Calculated properties

ordered HgTe₀.₅S₀.₅ in P4̄m2 by PET-OMat-S (machine-learned potential) => lowest q = 0 optical phonon frequency ν_opt (minus sign if imaginary) 18.66 cm-1
tetragonal strontium bismuth tantalate, -1% (001) biaxial strain by r2SCAN meta-GGA => cell volume per atom 13.4 Å³/atom [observed: unstrained SrBi2Ta2O9 (I4/mmm): volume = 13.85 Å³/atom (diffraction)]
niobium pentafluoride in I4/m by PET-OMat-S+D3(BJ) (machine-learned potential) => isotropic shear modulus μ (Hill approximation) 15.20 GPa, E_VRH 37.03 GPa, second-order elastic constant C11 15.17 GPa, second-order elastic constant C12 7.35 GPa, second-order elastic constant C13 2.92 GPa, second-order elastic constant C33 238.0 GPa
TaSnS₂ in P6₃/mmc, +2% (0001) biaxial strain, out-of-plane dimension fixed by r2SCAN meta-GGA => average nearest-neighbor distance 2.577 Å, shortest S–X distance (X in the first shell) 2.486 Å, maximum first-shell bond length around sulfur 2.486 Å
yttrium oxide in P2₁/m by r2SCAN meta-GGA => cell volume per atom 13.7 Å³/atom [observed: Y2O3 (Ia-3): volume = 14.91 Å³/atom (diffraction)]
Sb₂Se₂Te in R3̄m, +3% (0001) biaxial strain by PET-OMAD-S+D3(BJ) (machine-learned potential) (remark: without LO-TO splitting) => ω_max(Γ) 175 cm-1
Ni₄GePt in P6̄m2 by r2SCAN meta-GGA => formation energy per atom -0.07 eV per atom
Na₂MnZnSb₂ in P4̄m2 by SevenNet-0 (machine-learned potential) => cell volume per atom 25.1 Å³/atom
RuNi₂Ga in Fm3̄m by DFT (PBE) => net magnetization 0.32 μB per atom
Si₂GeO₆ in C222, -2% (001) biaxial strain by DFT-LDA => me* 0.54 m_e
ordered Ba₀.₅Ca₀.₅TiO₃ in P4/mmm, +1.5% (001) biaxial strain by DFT (PBEsol) => (001) out-of-plane strain -0.883 %
Mo₂VReS₈ in Pmm2, +2.4% (010) biaxial strain by r²SCAN+D3(BJ) => electronic density of states near the Fermi level (within about 0.4 eV) 0.353 states/eV per atom, E_strain 14.63 meV per atom, average in-plane normal stress (+ tensile, − compressive) 5.690 GPa
indium monoselenide in I4/mcm, under uniaxial strain of -3% in the [001] direction by rev-vdW-DF2 => cell volume per atom 27.9 Å³/atom
TiTaW₂ in Cmm2 by PET-OMat-S (machine-learned potential) => formation energy per atom -0.01 eV per atom
GeSi₂N₄ in P2₁/m, +2% (001) biaxial strain, out-of-plane dimension fixed by DFT-LDA => calculated VBM–CBM gap 3.46 eV
Y₃GaN₄ in P4̄3m, in the unit cell of Y₃ScN₄ by DFT (PBE) => average nearest-neighbor distance 2.177 Å, mean distance between the gallium site and the 4 closest atoms 2.108 Å
InAlO3 in R3c by PW91 => calculated minimum direct band gap 2.467 eV
ordered Hg₀.₅Zn₀.₅Te in P3m1 by DFT-LDA (remark: without LO-TO splitting) => ω_max(Γ) 181 cm-1
VS2 in Pa-3 by DFT-LDA (remark: doubtful: it includes the strain energy of another functional's geometry) => structural energy difference relative to the P42/mnm form 191.9 meV per atom
Ni2AsSb in P-6m2, at 8 GPa by DFT (PBE) => volume change -5.609 %
WGeO₄ in Pnna by r2SCAN meta-GGA => formation energy per atom -1.95 eV per atom
SnWO₅ in Pmn2₁ by MACE-MPA-0 (machine-learned potential) => lowest q = 0 optical phonon frequency ν_opt (minus sign if imaginary) 31.04 cm-1
Nb₃ReS₄Se₄ in P3m1, at 4 GPa by PBE+D3(BJ) => cell volume per atom 18.2 Å³/atom
Hf₃GeO₈ in Pmm2 by DFT (PBEsol) => cell volume per atom 10.7 Å³/atom
aluminum antimonide in F4̄3m, -0.8% (001) biaxial strain by DFT (PBEsol) => density ρ 4.262 g/cm^3, average nearest-neighbor distance 2.660 Å, shortest Al–X distance (X in the first shell) 2.660 Å, maximum first-shell bond length around aluminum 2.660 Å, (001) out-of-plane strain 0.796 % [observed: unstrained AlSb (F-43m): density = 4.26 g/cm³ (300 K)]
Ba₃ZrHf₂O₉ in P3̄m1 by r2SCAN meta-GGA => lowest q = 0 optical phonon frequency ν_opt (minus sign if imaginary) 89.46 cm-1
cobalt(II) selenide in P6₃/mmc by r2SCAN meta-GGA => electronic density of states near the Fermi level (within about 0.2 eV) 0.799 states/eV per atom, average vF 3.083 10⁵ m/s
Mn₂PBr in P3m1 by rVV10 => net magnetization 0.05 μB per atom
ZB indium phosphide, under uniaxial strain of +1.5% in the [110] direction by GW (G₀W₀@LDA) => calculated minimum direct band gap 1.066 eV [observed: unstrained InP (zincblende, F-43m): band gap = 1.34 eV (298 K, direct)]
CsCl-type NbRu by DFT (PBEsol) => a 3.140 Å, density ρ 10.40 g/cm^3, average nearest-neighbor distance 2.719 Å, minimum nearest-neighbour distance for Ru 2.719 Å [observed: a = 3.185 Å (β austenite, B2, high-temperature phase)]
ScYN₂ in P3m1 by MS2 => cell volume per atom 15.3 Å³/atom
ordered Sn₀.₇₅Si₀.₂₅O₂ in Immm by SCAN => me* 0.25 m_e